DFT results

Within PET-OMAD-S (machine-learned potential), monoclinic Nb1 Si4 W1 (C2/m) is found to have a shear modulus (Hill average) of 137.7 GPa and a Young's modulus (Hill average) of 330.9 GPa.
The (0001) surface of hcp Ni (P63/mmc) (18.1 Å film) was studied in DFT-PBEsol, where its density of states within about 0.2 eV of the Fermi level equals 1.990 states/eV per atom, its spin polarisation near the Fermi level equals -82.96 % and its largest spin moment on one atom equals 0.663 μB.
Within DFT-r2SCAN, neutral O in an interstitial position in orthorhombic Hf3 P2 (Pnma) (40-atom cell) is found to have a density of states within about 0.4 eV of the Fermi level of 0.414 states/eV per atom.
When MgSiN2 (Pna21) is measured, the band gap is 5.6 eV (X-ray emission and absorption). Within r2SCAN0+D4, trigonal magnesium silicon nitride (P3m1) is found to have a calculated widest gap near the Fermi level of 3.934 eV and a calculated gap between filled and empty levels of 3.934 eV.
The (11-20) surface of Li4AgCuSb2 (R3m) (11.5 Å film) was studied in vdW-DF-C09, where its ionization energy equals 3.50 eV.
Within DFT-PBE, the α-arsenic(III) telluride(100) surface (C2/m) (7.0 Å film) is found to have an electron affinity of 4.25 eV.
Al substituting for Si in TiSiO4 (F-43m) (1 in 4) was studied in PET-OMat-S+D3(BJ) (machine-learned potential), where its substitution energy equals 2.21 eV.
Within DFT-PBE, the (010) surface of Zr3CN2 (Immm) (6.9 Å film) is found to have a density of states within about 0.2 eV of the Fermi level of 0.299 states/eV per atom.
Within PET-OMat-S (machine-learned potential), the rhombohedral ordered InP0.6As0.4(11-20) surface (R3m) (6.3 Å film) is found to have a surface energy of 0.54 J/m2.
As substituting for S (site 3 of 4) in rhombohedral Al2 S6 Zn3 (R3) (1 in 18) was studied in mBJ, where its calculated gap between filled and empty levels equals 1.669 eV.
Experimentally, HfN (Fm-3m) has a volume of 11.53 Å³/atom (diffraction). Within DFT (LDA), rock-salt HfN (Fm-3m) is found to have a volume of 11.2 Å³/atom.
the hexagonal N2 Nb1 V1(11-20) surface (P-6m2) (5.7 Å film) was studied in DFT-PBEsol, where its density of states within about 0.2 eV of the Fermi level equals 0.519 states/eV per atom, its spin polarisation near the Fermi level equals -0.31 % and its largest spin moment on one atom equals 0.462 μB.
the orthorhombic Cl1 V2(001) surface (C222) (5.7 Å film) was studied in DFT (LDA), where its work function equals 4.96 eV.
An isolated sheet of monoclinic Hg1 Se2 Sn1 (Cm) (1 layer) was studied in HSE06@PBE, where its ionization energy equals 5.96 eV.
Within DFT-PBEsol, Zn substituting for Pd in ThPd4Al8 (I4/mmm) (25% Zn) is found to have a density of states within about 0.4 eV of the Fermi level of 0.315 states/eV per atom.
the tetragonal Mo1 N1 W1(110) surface (I4_1md) (6.0 Å film) was studied in DFT-PBE, where its surface energy equals 2.82 J/m2.